DFT results

compound, symmetry, experimental value, functional, bulk modulus [GPa]
Nb2Co2GaSb, I-42d, -, r²SCAN+rVV10, 182
LaAuBiSb, P4/nmm, -, r²SCAN, 66
orthorhombic GaYb2, #62, -, r²SCAN, 38
marcasite-type OsP2, -, -, PBE, 209
alpha-VIr, Cmmm, -, PBE, 274
orthorhombic GaIrSc, #62, -, r²SCAN, 147
tetragonal Pt2IrCeB, #99, -, r²SCAN, 206
rhombohedral NiZnO2, #166, -, r²SCAN+U, 202
orthorhombic MnCaO3, #74, "MnCaO3 (orthorhombic perovskite, Pnma): bulk modulus = 195 GPa (300 K, synchrotron powder XRD in diamond anvil cell)", r²SCAN+U, 194
orthorhombic Mg2BN2H, #44, -, r²SCAN, 68
hexagonal ZnBe3Zr2, #194, -, r²SCAN, 112
NbPt3, Pmmn, -, r²SCAN, 271